Computed values

r²SCAN run on orthorhombic SmScS₃ (Pnma) finished: V/N = 21.9 Å³ per atom
r²SCAN run on beta-lithium nitride, (0001)-oriented surface finished: surface energy = 0.77 J m-2
r2SCAN+rVV10 run on tetragonal Hf₄ZnBi₂ (I4/mmm) finished: V/N = 23.9 Å³ per atom
r²SCAN run on strontiofluorite (strontium fluoride) finished: mass density = 4.30 g/cm3, signed distance to the hull of all other phases (positive above) = -871 meV atom⁻¹, cohesive energy (E_coh) = 5.41 eV per atom [expt.: density = 4.24 g/cm³ (293 K), cohesive energy = 367.1 kcal/mol]
r²SCAN run on tetragonal iron monoaluminide (P4/mmm), (210)-oriented surface finished: electron work function = 4.30 eV
r2SCAN+rVV10 run on orthorhombic Pb₂CdS₃ (Pnma) finished: V/N = 25.5 Å³ per atom
r²SCAN run on orthorhombic aluminum nitride (Cmc2₁) finished: V/N = 10.5 Å³ per atom [expt.: AlN (P63mc): volume = 10.43 Å³/atom (diffraction)]
r²SCAN run on cubic HoCu₄Ag (F4̄3m) finished: bulk modulus K = 123 GPa
r2SCAN+rVV10, averaged at 300 K run on orthorhombic gallium arsenate (Pnma) finished: average effective mass of holes = 2.95 mₑ
r2SCAN+rVV10 run on MgSi4C3N2 (I-4m2) finished: E_form = -0.69 eV per atom
r²SCAN run on triclinic Sr₁₀As₂Se₇ (P1̄) finished: E_form = -2.09 eV per atom
r²SCAN run on Zr6MnBi2 (P-62m) finished: G = 51 GPa, Young modulus = 132 GPa
r2SCAN+U+rVV10 run on NaVO3 (Cmcm) finished: E_form = -2.34 eV per atom [expt.: NaVO3 (monoclinic, C2/c): formation enthalpy = -1147 kJ/mol (298 K)]
r²SCAN run on orthorhombic Ti₄Al₂Bi (Fmmm) finished: V/N = 19.3 Å³ per atom
GGA-PBEsol run on SrAgAs (F-43m) finished: magnetization M = 0.00 μB/atom
r²SCAN run on rhombohedral ScWC₂ (R3̄m), (101̄4)-oriented surface finished: surface energy = 1.33 J m-2
r²SCAN run on Ca7AgAl17Se32 (P1) finished: E_form = -1.29 eV per atom
r2SCAN+U run on Mn2GeO4 (Imma), (001) surface finished: valence band maximum below the vacuum level = 5.22 eV
r²SCAN run on orthorhombic Ti₂₉N₃₂ (Pmm2) finished: E_form = -1.81 eV per atom
r²SCAN run on cubic TiTaW₂ (Fm3̄m), (210)-oriented surface finished: surface energy = 2.97 J m-2
GGA-PBEsol run on tetragonal Zr₄Ni₇Si₈ (P4̄2m) finished: bulk modulus K = 174 GPa
r²SCAN run on monoclinic Sn₅O₆ (P2₁/c) finished: bulk modulus K = 25 GPa
an optimally tuned hybrid (PBE-based) run on tetragonal SbB₄As₃O₁₆ (I4̄) finished: tuned short-range Hartree–Fock exchange fraction = 30.2 %, spatial spread of the Wannier orbital on which the hybrid functional is tuned = 1.47 Å²
r²SCAN run on monoclinic sodium hafnate (C2/m) finished: E_form = -2.85 eV per atom
DD-RSH-CAM run on InGaTe2 (Pnma) finished: calculated band gap energy Eg from DD-RSH-CAM = 1.29 eV
r²SCAN run on Zr3PdBi7 (Pnma) finished: magnetization M = 0.00 μB/atom
r2SCAN+rVV10 run on BaSr3Bi2O (I4mm) finished: E_form = -1.76 eV per atom
r²SCAN run on rhombohedral TiVO₃ (R3̄) finished: mass density = 4.74 g/cm3, signed distance to the hull of all other phases (positive above) = -29 meV atom⁻¹, cohesive energy (E_coh) = 6.56 eV per atom
LDA run on rhombohedral TiV₂C₂ (R3̄m), (0001)-oriented surface finished: surface energy = 2.88 J m-2
r²SCAN run on hexagonal CsHf₂N₃ (P6₃/mmc) finished: G = 76 GPa, Young modulus = 194 GPa
HSE06 run on hexagonal NaNbSeS (P6̄m2) finished: calculated minimum vertical gap between the valence and conduction bands = 0.95 eV, calculated Eg (with SOC) = 0.86 eV, mass density = 5.00 g/cm3, signed distance to the hull of all other phases (positive above) = 21 meV atom⁻¹
r2SCAN+rVV10 run on tetragonal Be₂SiC₂ (P4₂/nmc) finished: V/N = 8.2 Å³ per atom